* RuAgCo [Pmm2]: TPSS mean density of states in a window of roughly ±0.2 eV centred on EF 1.117 states/eV per atom, spin polarization ratio near the Fermi energy -46.69 %, largest local spin magnetic moment μ_spin 1.872 Bohr magnetons
* carbon dioxide-III [Cmce, no. 64], at 2 GPa: HSE06+D3 cell volume per atom 13 Å^3/atom; vs experiment: CO2 (Pa-3) at ambient pressure: volume = 14.82 Å³/atom (150 K, diffraction)
* cubic WLi6 [Fm-3m, no. 225]: DFT (PBEsol) computed E_gap 0.0 eV
* tetragonal vanadium monosulfide [I4_1md, no. 109]: MACE-MPA-0 (machine-learned potential) compression modulus 162 GPa
* 2H-tungsten diselenide, +3.38% shear strain between [1-100] and [11-20]: HSE06+BSE median energy of optical transitions 3.915 eV
* orthorhombic lithium orthotantalate [Pmn2_1, no. 31], at 5 GPa: r2SCAN meta-GGA hole conductivity effective mass (directional harmonic mean) 2.143 m₀
* orthorhombic In3Se [Imm2, no. 44]: RPA@r2SCAN ΔEf -0.2 eV/atom
* Nb2O5 [Pnma]: BLYP (remark: doubtful: it includes the strain energy of another functional's geometry) ΔEf -2.7 eV/atom; vs experiment: Nb2O5 (phase not stated): formation enthalpy = -462.96 kcal/mol, or -2.868 eV/atom (298 K)